Computed values

hexagonal BaCoO3, double counting: fixed, kelvin: 600; PBEsol+DMFT at 600 K with a fixed double counting, paramagnetic; charge gap of the paramagnetic DMFT solution: 0.0 eV; ratio of the DMFT effective mass to the band mass: 2.4; DMFT Sommerfeld coefficient Cel/T per formula unit: 46.0 mJ/(mol K²); largest long-time local moment (z component, paramagnetic DMFT): 0.8 μ_B; largest single-axis instantaneous local moment from dynamical mean-field theory: 1.56 μ_B
tetragonal BeF5Sb (P4/n, #85); r2SCAN+rVV10; ρ_calc: 3.73 g/cm^3; signed distance to the hull of all other phases (positive above): 49 meV atom⁻¹; cohesive energy: 4.48 eV atom⁻¹
rhombohedral AlBr10Na3Zr (R3m, #160); r2SCAN; net magnetic moment μ: 0.00 μB per atom
tetragonal C4FeGd2Mn (P-4m2, #115); r2SCAN; volume: 12.2 Å^3/atom
tetragonal Mn2OSe (I-42d, #122); BEEF-vdW; volume: 18.0 Å^3/atom
tetragonal B4RuTa5 (P4/m, #83); PBE; ρ_calc: 14.16 g/cm^3; signed distance to the hull of all other phases (positive above): 59 meV atom⁻¹; cohesive energy: 7.90 eV atom⁻¹; N(EF): 0.50 per eV per atom
V3As2 (P4/m); PBE; volume: 14.6 Å^3/atom [lab value: volume = 14.78 Å³/atom (diffraction)]
Sr4Cu3GaO8 (I4/mmm); r2SCAN; heat of formation: -2.06 eV atom⁻¹
monoclinic I6Li2Tc (C2/m, #12); optB88-vdW; ρ_calc: 4.87 g/cm^3
Rb5BiO5 (P1); r2SCAN; volume: 22.5 Å^3/atom
orthorhombic Cs3FeO4 (Pba2, #32); r2SCAN+U (remark: the magnetic order is undecided); net magnetic moment μ: 0.38 μB per atom
tetragonal F4HgPd (I4/mcm, #140); HSE06; theoretical smallest valence-to-conduction band separation at the same k-point: 2.25 eV
cubic AcO6Ra2Ta (Fm-3m, #225); r2SCANh; net magnetic moment μ: 0.00 μB per atom
cubic Ba2EuO6W (Fm-3m, #225); r2SCAN; net magnetic moment μ: 0.70 μB per atom
hexagonal B2GdRu3 (P6/mmm, #191); r2SCAN; largest atomic magnetic moment: 7.12 μ_B; saturation magnetization: 0.96 T; absolute value of the spin polarization at EF: 18 %; FM stabilisation energy against the most favourable competing order: 17 meV per magnetic atom
Fe2F5 (C2), transition: Curie; r2SCAN+U fit to orders; θCW (fit to energies of magnetic configurations): -99 K; spin-wave bandwidth (total-energy mapping method): 28 meV